Crystal; Space group; System; Theory; Average volume per atom [Å3/atom]; observed
L10 NiFe; P4/mmm; at 5 GPa; EAM (force field); 10.2; NiFe (P4/mmm) at ambient pressure: volume = 11.49 Å³/atom (diffraction)